Simulation summary

[hybrid DFT (HSE06)] TiPtCu2 (space group P21/m): volume = 13.8 Å3/atom
[PET-MAD-S 1.6 (machine-learned potential)] Li₃YAs₂ (space group No. 164): volume = 17.5 Å3/atom
[DFT (PBEsol)] V₂Co₃Ni (space group No. 5): volume = 10.9 Å3/atom
[hybrid DFT (HSE06)] TaNb₇N₈ (space group No. 187): volume = 10.5 Å3/atom
[SevenNet-0+D3(BJ) (machine-learned potential)] AlGaNb₂O₈ (space group No. 8): volume = 12.4 Å3/atom
[MACE-MPA-0 (machine-learned potential)] YNp₃H₈ (space group No. 221): volume = 12.1 Å3/atom
[MACE-MPA-0 (machine-learned potential)] TaNbNi₆ (space group No. 65): volume = 12.5 Å3/atom
[DFT (PBEsol)] Y₃Cu₂Zn₄ (space group No. 12): volume = 18.7 Å3/atom
[hybrid DFT (HSE06)] HfO₂ (space group No. 31): volume = 10.9 Å3/atom; vs experiment: HfO2 (P21/c): volume 11.53 Å³/atom (diffraction)
[MACE-MPA-0 (machine-learned potential)] Ir4Pt5 (space group I4/mmm): volume = 15.0 Å3/atom
[DFT (r2SCAN)] Ti₆Nb₃FeCo₂ (space group No. 65) (remark: doubtful): volume = 15.4 Å3/atom
[DFT (PBEsol)] Hf₂Ge (space group No. 140): volume = 18.7 Å3/atom
[DFT (r2SCAN)] LaNi₂GeSb (space group No. 129): volume = 18.6 Å3/atom
[PET-MAD-S 1.6 (machine-learned potential)] Hf₅ZrSi₃ (space group No. 38): volume = 19.0 Å3/atom
[DFT (PBEsol)] La₂CdHgSi₂ (space group No. 5): volume = 24.2 Å3/atom
[EAM (force field)] Ta8NiPt3 (space group P422): volume = 17.2 Å3/atom
[hybrid DFT (HSE06)] CsRbGeCl3Br (space group Amm2): volume = 34.8 Å3/atom
[hybrid DFT (HSE06)] K3ScH4F2 (space group P-1): volume = 18.2 Å3/atom
[DFT (r2SCAN)] Mg6AuGa (space group I4/mmm): volume = 20.0 Å3/atom
[DFT (r2SCAN)] ZrVAg (space group No. 129): volume = 17.8 Å3/atom
[DFT (PBEsol)] TaMnCo₂ (space group No. 225): volume = 12.7 Å3/atom
[SevenNet-0 (machine-learned potential)] Cs₂Cu₂CrTe₄ (space group No. 12): volume = 31.5 Å3/atom
[vdW-DF2] GaAl₄N₂P₃ (space group No. 8): volume = 17.5 Å3/atom
[DFT (r2SCAN)] Mg₂Y₂Rh₄Sn₃Si (space group No. 8): volume = 19.3 Å3/atom